crystal; space group; theory; remark; result; measured
NbMo5PtAl; Pmm2; HSE06 hybrid DFT; doubtful: it includes the strain energy of another functional's geometry; formation energy from the elements -0.20 eV/atom; -
ZrFeCo4; F-43m; MACE-MPA-0 (machine-learned potential); -; formation energy from the elements -0.16 eV/atom; -
Sr4Sb2O; I4mm; PBEsol+D3; doubtful; lowest zone-center optical phonon frequency (negative if imaginary) 44.28 cm^-1; -
Sr2Zn3NiSi4N2; C222; DFT (PBEsol); -; volume 16.0 Å^3/atom; -
CaCO3; R32; HSE06+BSE; -; "binding energy E_bind of the lowest momentum-direct exciton 3.320 eV; lowest optically allowed excitonic transition energy 5.656 eV; refractive index n at 589 nm with electron-hole interaction 1.736"; CaCO3 (calcite): refractive index = 1.658 (at 589 nm, one index of a birefringent crystal)
PdPt5Ag2; P2/m; EAM (force field); -; "transverse wave speed c_T in a polycrystalline solid 1.766 km/s; elastic Debye temperature θ_D 239.6 K"; -
HfSiO4; P63mc; DFT (PBEsol); -; "Hill shear modulus 22.06 GPa; Young's modulus E in the Hill approximation 62.12 GPa; elastic stiffness constant C11 145.6 GPa; elastic stiffness constant C12 101.0 GPa; elastic stiffness constant C13 93.74 GPa"; HfSiO4 (I41/amd): Young's modulus = 297 GPa (powder, nanoindentation)
Mg3Hf5ZrN3; Cm; DFT (PBEsol); -; formation energy from the elements -0.93 eV/atom; -